Simulation summary

Calculations on Mg3ZnSeTe3 [Cm] (biaxial ε∥ = -0.75%, (100) plane) with GLLB-SC yield a calculated energy band gap of 3.00 eV.
Calculations on YZrSnC [P-3m1] (on the lattice of ScZrSnC) with HSEsol yield a calculated energy band gap of 0.00 eV.
Calculations on lead telluride (PbTe) [P6_3/mmc] (-0.8% uniaxial strain parallel to [11-20]) with HSE06 yield a calculated energy band gap of 0.45 eV. Experimentally, unstrained PbTe (cubic, Fm-3m) has a band gap of 0.31 eV (298 K).
Calculations on Sr2TaNbF14 [Pm] with HSE06 yield a calculated energy band gap of 6.93 eV.
Calculations on beta-cristobalite-type germanium dioxide [I-42d] (ε_biax = +3% in the (001) plane, all other strains zero) with GW (G0W0@r2SCAN) yield a calculated energy band gap of 6.85 eV. Experiment gives unstrained GeO2 (rutile, P42/mnm) a band gap of 4.6 eV (single crystal, spectroscopic ellipsometry).
Calculations on MgHg2Zn5Se8 [P3m1] (lattice parameters set to MgHg2Zn5S8 values) with M06-2X yield a calculated energy band gap of 4.21 eV.
With LDA, we obtain for Sr2MgNSb [P4/mmm] a calculated energy band gap of 0.00 eV.
With HSE06, we obtain for Ag2CdGeS2Te2 [Fmm2] a calculated energy band gap of 0.51 eV.
Calculations on Rb2Ca2AsSb [P4mm] with TASK yield a calculated energy band gap of 3.11 eV.
Calculations on K2Cd2STe2 [C2/m] with r2SCAN yield a calculated energy band gap of 2.04 eV.
Calculations on Y2AlGaN4 [C2/m] with HSE06 yield a calculated energy band gap of 2.12 eV.
Calculations on VCrW [I4mm] with HSE06 yield a calculated energy band gap of 0.00 eV.
Calculations on Ni3Zn3Al [R-3m] with HSE06 yield a calculated energy band gap of 0.00 eV.
Calculations on SrNi2F6 [P-31m] with r2SCAN yield a calculated energy band gap of 3.40 eV.
Calculations on Ge3Sn [R3m] with LAK yield a calculated energy band gap of 0.00 eV.
Calculations on Ba2PCl [R-3m] with GW (G0W0@PBE) yield a calculated energy band gap of 2.03 eV.
With DD-PBE0, we obtain for wurtz-stannite Ag2CdSiS4 (ε_biax = +2.4% in the (010) plane, all other strains zero) a calculated energy band gap of 2.24 eV. As measured, unstrained Ag2CdSiS4 (Pmn21) has a band gap of 2.56 eV (powder, diffuse reflectance).
Calculations on Sr2CrNbO6 [C2/m] (at 4 GPa) with PBEsol+DMFT (remark: not the ground state) yield a calculated energy band gap of 2.50 eV. Measurements on Sr2CrNbO6 (Fm-3m) at ambient pressure find a band gap of 2.36 eV (diffuse reflectance).
Calculations on MgLaScCd [F-43m] (+2% uniaxial strain parallel to [100]) with LDA+SOC yield a calculated energy band gap of 0.00 eV.
With r2SCAN, we obtain for cesium tellurium iodide (Cs2TeI6) [Fm-3m] a calculated energy band gap of 1.60 eV. In the lab, it shows a band gap of 1.5 eV (powder, 300 K, UV-vis absorption).
Calculations on NaLiTe [P4/nmm] with optB88-vdW yield a calculated energy band gap of 2.45 eV.
Calculations on Cd2TiSe2S2 [Fmm2] with PBEsol+DMFT yield a calculated energy band gap of 1.43 eV.
With HSE06, we obtain for Mg2SSe [I-42d] a calculated energy band gap of 3.99 eV.
Calculations on PtSSe [C2/m] (+2.4% biaxial strain in the (100) plane) with HSE06+D3(BJ) yield a calculated energy band gap of 0.78 eV.